Simulation summary

[HSE06] orthorhombic strontium orthoplumbate in Pbam: net magnetic moment μ = 0.0 μ_B/atom
[HSE06] Na2SnF6 in P42/mnm: net magnetic moment μ = 0.0 μ_B/atom
[r2SCAN+U+rVV10] monoclinic NiTeO₄ in P2₁/c: net magnetic moment μ = 0.0 μ_B/atom
[r2SCAN] Be2Si2SbP3 in C2: calculated electronic band gap = 1.0 eV
[r2SCAN] trigonal Ag₂Pt in P-3m1, (0001)-oriented surface: surface energy σ = 1.1 J m⁻²
[r2SCAN+rVV10] orthorhombic VHg₁₁Mg₄S₁₆ in Fmm2 (remark: the magnetic order is undecided): max. atomic moment = 2.16 μB, Js = 0.00 T, FM stabilisation energy against the most favourable competing order = -1 meV per magnetic atom
[r2SCAN+rVV10] monoclinic SnIn₂Se₄ in Cc: crystal density = 5.44 g cm⁻³, decomposition energy ΔEd (compound minus competing phases) = 29 meV per atom, cohesive energy Ec = 3.38 eV per atom
[the study of a defect (r2SCAN, against HSE06's band edges)] tetragonal AlInP₂ in P-4m2, Be incorporated on the Al sublattice (Be_{Al}): formation energy of the defect with the Fermi level at mid-gap, under growth conditions that favour it = 0.23 eV
[G₀W₀@r2SCAN (with r2SCAN's spin-orbit coupling added)] ZnGaAsS in R3m: calculated minimum direct band gap (G0W0+SOC) = 2.05 eV, calculated Eg,dir − Eg (G0W0+SOC) = 0.00 eV
[r2SCAN] Ti2NbGe2 in P4/mbm, interstitial S: Eb of one added S atom = 0.87 eV, relaxation volume of one S interstitial = 15.5 Å3, total magnetic moment of the cell with one extra S atom relative to the pristine cell = 0.00 μB
[the study of a defect (r2SCAN, against HSE06's band edges)] tetragonal Ga₂Sr₃O₆ in I4/mmm, Fe at an interstitial site (Feᵢ): formation energy of the defect with the Fermi level at mid-gap, under growth conditions that favour it = 2.13 eV, formation energy of the interstitial with the Fermi level at midgap, referenced to the pure element = 2.13 eV
[r2SCAN] CrB-type calcium monosilicide in Cmcm: average volume per atom = 24 A^3/atom; vs lab value: volume = 24.22 Å³/atom (diffraction)